compound & symmetry & observed & theory & remark & average volume per atom [Å3/atom] \\
\hline
YNi$_{4}$Ga$_{2}$Al & No. 166 & - & SevenNet-l3i5 (machine-learned potential) & - & 14.4 \\
NbRu2In & Fm-3m & - & PET-MAD-S 1.6 (machine-learned potential) & - & 16.0 \\
TiSb2P2 & Amm2 & - & SevenNet-0 (machine-learned potential) & doubtful: it relaxed to a cell whose proportions differ from the given one's by over 8% & 21.0 \\
TiWCo$_{4}$Ni$_{2}$ & No. 25 & - & DFT (r2SCAN) & doubtful & 11.4 \\
CrRu3Al2 & Cmmm & - & DFT-PBEsol & - & 12.9 \\
Ru2NiCuAl4 & Pmmm & - & DFT (r2SCAN) & - & 12.9 \\
SrMg$_{2}$Ag$_{2}$Sn$_{2}$ & No. 166 & - & DFT (r2SCAN) & - & 24.4 \\
ordered W$_{0.25}$Mo$_{0.75}$ & No. 225 & - & DFT-PBEsol & - & 15.4 \\
CrCoNi$_{2}$ & No. 123 & - & DFT-PBEsol & doubtful & 10.5 \\
BaZnAl2 & R-3m & - & DFT (r2SCAN) & - & 26.2 \\
Mg$_{2}$PtAg$_{3}$ & No. 10 & - & DFT (r2SCAN) & - & 17.1 \\
MgLi$_{2}$SiSe$_{2}$S$_{2}$ & No. 5 & - & hybrid DFT (HSE06) & - & 21.6 \\
Ti$_{2}$Ta$_{2}$Ru$_{3}$Cu & No. 160 & - & MACE-MPA-0 (machine-learned potential) & - & 15.2 \\
ordered Hf$_{0.5}$Ti$_{0.5}$Pd$_{2}$ & No. 65 & - & DFT-PBEsol & doubtful: it relaxed to a cell whose proportions differ from the given one's by over 8% & 15.8 \\
Ca$_{2}$Pd$_{2}$Cu & No. 43 & - & DFT-PBEsol & - & 20.1 \\
SrMgSn & Pnma & volume 29.35 Å³/atom (diffraction) & DFT-PBEsol & - & 28.7 \\